DFT results

| Crystal | Symmetry | System | Theory | Remark | Result | observed |
|---|---|---|---|---|---|---|
| BaSnZr₂O₆ | No. 121 | - | LDA | doubtful: it includes the strain energy of another functional's geometry | heat of formation -3.22 eV per atom | - |
| KV₆O₁₅F | No. 38 | - | r2SCAN | - | net spin moment 0.00 μ_B/atom | - |
| Sc2Tl | P63/mmc | - | AM05 | - | density of states within about 0.2 eV of the Fermi energy 1.412 states/eV per atom | - |
| ordered Sc₀.₅Al₀.₅N | No. 12 | -1% strain applied along the [001] axis | PBEsol | - | first-shell N bond distance (max.) 2.224 angstrom; average lateral strain 0.202 % | - |
| In₃PSb₂ | No. 63 | - | MACE-MPA-0 (machine-learned potential) | - | B0 41 GPa | - |
| ordered Zr₀.₂₅Ti₀.₇₅O₂ | No. 21 | - | r2SCAN | doubtful | mh* (harmonic average over directions) 2.433 m0 | - |
| Ge₆SiC₅ | No. 8 | pressure: 12 GPa | GFN1-xTB (tight binding) | - | density of states within about 0.4 eV of the Fermi energy 0.139 states/eV per atom | - |
| zinc-blende ZnS | - | - | PBEsol | - | atomic volume 19.2 Å³/atom | volume = 20.51 Å³/atom (diffraction) |